r²SCAN+U predicts that Sr3FeMoO7 (No. 107) has an incompressibility of 129 GPa.

DFT-r2SCAN predicts that the (100) face of C15 ZrCo2 (No. 227) has an E_vac − E_F of 3.73 eV.

an optimally tuned hybrid (PBE-based, with a spin-orbit correction) gives orthorhombic perovskite calcium zirconium sulfide a calculated energy difference ΔE_g between the smallest direct and fundamental band gaps using the optimally tuned (OT) hybrid of 0.00 eV.

Meep, on r²SCAN with the gap of HSE06 gives La3Si6N11 (No. 100) a WGP ER (λ = 193 nm) of 31.8 dB and a wire-grid transmission for the passed polarisation at 193 nm of 23 %.

DFT-r2SCAN predicts that the (151) face of Fe2Ni (No. 63) has an E_vac − E_F of 4.47 eV.

DFT-r2SCAN gives Ag2MgGeTe4 (I-4) a formation enthalpy of -0.33 eV/atom.

r²SCAN+rVV10 gives sodium hexahydroxogermanate (No. 148) a lowest optical phonon frequency at Γ of 119 cm-1, a maximum phonon frequency ω_max at Γ (with NAC) of 3689 cm-1 and an out-of-plane static dielectric constant of 6.37.

DFT-PBEsol predicts that Ga4BiSb3 (No. 215) has a magnetic moment of 0.00 Bohr magnetons per atom.

DFT-r2SCAN gives Ba2S3 (No. 109) a formation enthalpy of -1.93 eV/atom.

r²SCANh gives inverse spinel zinc orthostannate (No. 74) a high-frequency dielectric constant of 3.84, a lowest optical phonon frequency at Γ of 79 cm-1 and a maximum phonon frequency ω_max at Γ (with NAC) of 685 cm-1. In experiments on Zn2SnO4 (Fd-3m), the electronic permittivity is 4.06 (film, optical reflectance).

DFT-HSE06 gives Ag2BeSiS4 (No. 82) (temperature: 300) a lattice thermal conductivity along the most conductive direction at 300 K from the Boltzmann transport equation with HSE06 of 1.79 W/mK, an average isotopically pure lattice thermal conductivity at 300 K (BTE, HSE06) of 1.68 W/mK, a τ_4ph⁻¹/τ_tot⁻¹ for heat-carrying phonons at T = 300 K (HSE06, Boltzmann equation) of 28.4 %, a κ-weighted median phonon MFP (HSE06, BTE, 300 K) of 28.8 nm, a lattice thermal conductivity along the a axis at 300 K from the Boltzmann transport equation with HSE06 of 1.79 W/mK and a HSE06 phonon thermal conductivity in the b direction at 300 K from Boltzmann transport theory of 1.79 W/mK.

DFT-r2SCAN gives Hf4ZrC4 (No. 12) a shear modulus μ of 152 GPa and an elastic modulus (E) of 363 GPa.